DFT results

| compound | symmetry | case | theory | remark | highest phonon wavenumber at q = 0 (without LO–TO splitting) [cm-1] | experiment |
|---|---|---|---|---|---|---|
| tetragonal Hf$_3$NbCN$_3$ | I4mm | - | PBEsol | without LO-TO splitting | 637 | - |
| BaSrZnSi | R3m | - | PBEsol | without LO-TO splitting | 300 | - |
| orthorhombic InAl$_2$NAs$_2$ | Imm2 | - | PET-MAD-S 1.6 (machine-learned potential) | without LO-TO splitting | 702 | - |
| Al5P3As2 | Imm2 | - | GFN1-xTB (tight binding) | without LO-TO splitting | 415 | - |
| chalcopyrite CuInSe2 | I-42d | - | N12 | without LO-TO splitting | 205 | highest zone-centre phonon 212 cm⁻¹ (unpolarised far-infrared reflectivity) |
| rhombohedral Ga$_2$B$_5$N$_6$P | R3m | - | PET-MAD-S 1.6 (machine-learned potential) | without LO-TO splitting | 1215 | - |
| tetragonal Au$_8$Sn intermetallic | I4/mmm | in the Pt$_8$Sn lattice | PET-OMat-S (machine-learned potential) | without LO-TO splitting | 175 | - |
| CsRbAg2Se2 | P4mm | on the lattice of CsRbNa2Se2 | r²SCAN | without LO-TO splitting | 114 | - |
| tetragonal manganese gallium germanide (MnGaGe) | P4/nmm | uniaxial strain ∥ [100]: -2.4%, transverse dimensions constant | r²SCAN | without LO-TO splitting | 267 | - |
| tetragonal magnesium cadmium sulfide (MgCdS$_2$) | P4/mmm | in the MgCdSe$_2$ lattice | HSE06 | without LO-TO splitting | 218 | - |
| orthorhombic In$_3$Al$_2$P$_4$Sb | Imm2 | - | HSE06 | without LO-TO splitting | 416 | - |
| tetragonal lanthanum copper oxide (La$_2$CuO$_2$) | I4/mmm | - | SevenNet-l3i5 (machine-learned potential) | without LO-TO splitting | 433 | - |
| Ru3InSiGe | I4/mmm | - | r²SCAN | without LO-TO splitting | 343 | - |
| rhombohedral In$_2$Al$_3$As$_2$Sb$_3$ | R3m | -4.5% biaxial (0001) strain at constant perpendicular cell length | SevenNet-0 (machine-learned potential) | without LO-TO splitting | 342 | - |
| Mg6GeO8 | Fm-3m | at 12 GPa | PBEsol | without LO-TO splitting | 626 | - |
| monoclinic Y$_2$C$_3$N$_6$ | C2/m | -3% (001) biaxial strain | PET-OMAD-S (machine-learned potential) | without LO-TO splitting | 2109 | - |
| trigonal BaSi2 | P-3m1 | - | PET-OMAD-S (machine-learned potential) | without LO-TO splitting | 413 | BaSi2 (orthorhombic, Pnma): highest zone-centre phonon 486 cm⁻¹ (film, Raman microscopy) |
| Sc2C3N6 | C2/m | - | PET-OMAD-S (machine-learned potential) | without LO-TO splitting | 2093 | - |
| trigonal PNO | P3$_2$ | - | PBEsol | without LO-TO splitting | 1308 | - |
| hexagonal scandium selenide (Sc$_2$Se) | P6$_3$mc | in the Sc$_2$S lattice | r²SCAN | without LO-TO splitting | 281 | - |
| cubic WPtCuZn intermetallic | F-43m | - | HSE06 | without LO-TO splitting | 184 | - |
| hexagonal Nb$_2$BAs | P6$_3$/mmc | - | PBEsol | without LO-TO splitting | 622 | - |
| MgZn2Te3 | P3m1 | - | r²SCAN | without LO-TO splitting | 277 | - |
| tetragonal La$_2$AsS | P4/mmm | - | AM05 | without LO-TO splitting | 233 | - |